GaB₃P₄ (#215) / HSE06@PBE / calculated band-gap energy: 1.12 eV
Al2PAs (R3m) / DFT (PBE) / lowest q = 0 optical phonon frequency ν_opt (minus sign if imaginary): 92.50 cm^-1
PbZnSe₂ (#166) / PET-MAD-S 1.6 (machine-learned potential) / volume: 23.7 Å^3/atom
LiMg (P-6m2), +0.75% biaxial strain in the (10-10) plane / MEAM (force field) / E(ε) − E(0): 0.147 meV per atom / average in-plane stress (σxx + σyy)/2 (tensile > 0): 0.167 GPa
ordered In₀.₂Ga₀.₈P (#44), under uniaxial strain of +4.5% in the [100] direction, other dimensions fixed / DFT (PBE) / electron band mass: 0.07 m₀
NaBiSn2O6 (P4mm) / DFT (PBE) / electron band mass: 0.33 m₀
orthorhombic La₂Ti₂O₇ (#36), uniaxial strain ε = -1.2% along [010] / PET-OMat-S+D3(BJ) (machine-learned potential) / volume: 12.6 Å^3/atom; vs observed: unstrained La2Ti2O7 (P21): volume = 12.65 Å³/atom (diffraction)
Be3MgO4 (I-42m), -1.5% biaxial strain in the (100) plane / PBE+D3(BJ) / volume: 7.8 Å^3/atom
ordered Si₀.₅Ge₀.₅ (#156) / DFT (PBEsol) / calculated minimum direct energy gap: 0.245 eV
Ba2HfPbO6 (P4/mmm), +1.5% biaxial strain in the (001) plane, other dimensions held / SCAN / electron band mass: 0.19 m₀
PbCdSSe (#38) / rev-vdW-DF2 / volume: 25.2 Å^3/atom
MgCuPCl (#25), uniaxial strain ε = +0.75% along [100] / PW91 / volume: 22.8 Å^3/atom
ScInAlN₃ (#44), uniaxial strain ε = -0.5% along [001] / DFT (PBEsol) / volume: 10.7 Å^3/atom
ordered PbHf₀.₅Ti₀.₅O₃ (#123), external pressure of 10 GPa / DFT (PBE) / cell parameter a: 4.015 Å / cell length c: 7.943 Å / ρ: 9.555 g/cm3 / mean distance to the closest neighbouring atom: 2.125 Å / shortest O–X distance (X in the first shell): 1.899 Å / maximum distance from O to its first-shell neighbors: 2.073 Å
Y₂FeAlO₆ (#225) / DFT (PBEsol) / N(E) within ~0.2 eV of EF: 0.386 states/eV per atom / spin polarization ratio near the Fermi energy: -99.99 % / maximum atom-resolved spin moment: 0.877 μB
In₂BSb₃ (#164), -1% (112̄0) biaxial strain / DFT (r2SCAN) / volume: 23.9 Å^3/atom
SnSi7 (Pmm2), at 2 GPa / DFT (PBEsol) (remark: doubtful: the gap is so narrow that the bands may be crossed or inverted) / calculated band-gap energy: 0.12 eV
GeSSe, sheet, on the lattice of SnSSe / DFT (PBE) (remark: doubtful) / valence band maximum below the vacuum level: 6.74 eV
TaWMo₂S₈ (#156) / GFN1-xTB (tight binding) / N(E) within ~0.4 eV of EF: 0.227 states/eV per atom / isotropic shear modulus μ (Hill approximation): 26.30 GPa / VRH Young's modulus: 68.54 GPa / C11: 162.9 GPa / C12: 44.24 GPa / C13: 13.08 GPa
ordered Cd₀.₅Zn₀.₅Te (#160), -1% (0001) biaxial strain / DFT-LDA / lowest q = 0 optical phonon frequency ν_opt (minus sign if imaginary): 33.12 cm^-1
CoPd₂NiGe₄ (#6), +1% (001) biaxial strain / DFT (PBEsol) / cell parameter a: 5.615 Å / b: 3.458 Å / cell length c: 5.990 Å / ρ: 8.867 g/cm3 / mean distance to the closest neighbouring atom: 2.398 Å / shortest Co–X distance (X in the first shell): 2.387 Å
V₄FeSi (#124) / DFT (PBE) / E_f: -0.21 eV/atom
Be₃PbS₂Se₂ (#160) / DFT (PBEsol) / ρ: 4.999 g/cm3 / mean distance to the closest neighbouring atom: 2.243 Å / cell parameter a: 3.582 Å / cell length c: 40.92 Å / mean Pb-site bond distance (CN = 4): 2.897 Å
NiMn (#123), at the lattice parameters of NiPt / DFT (PBEsol) / c-axis Drude plasma frequency: 6.366 eV / orientation-averaged ρλ product: 8.249 10⁻¹⁶ Ω m² / in-plane ρ0 × λ (⊥ c): 9.862 10⁻¹⁶ Ω m² / ρλ figure of merit for c-axis transport: 6.215 10⁻¹⁶ Ω m²